Task: estimate the MACE-MPA-0+D3(BJ) (machine-learned potential) result for HfZr2S3Se3 [P3m1, no. 156].
Answer: bulk modulus 40 GPa

Task: estimate the r²SCAN result for the zirconium carbide Zr2C [P-3m1, no. 164].
Answer: volume 17.5 Å³/atom

Q: What does MACE-MPA-0 (machine-learned potential) give for KICl2 [P63/mmc, no. 194]?
A: The volume is 43.9 Å³/atom.
As measured, KICl2 (P21/c) has a volume of 33.47 Å³/atom (diffraction).

Task: estimate the r²SCAN result for the lutetium indium nitride LuInN2 [I41/amd, no. 141].
Answer: formation energy -1.01 eV/atom